DFT results

Crystal, Symmetry, Functional, Atomic volume [Å³/atom], experiment
M-Nb2O5, I4/mmm, DFT (r2SCAN), 14, volume 14.29 Å³/atom (diffraction)
orthorhombic Tl4Te2SeS, #26, optB86b-vdW, 30, -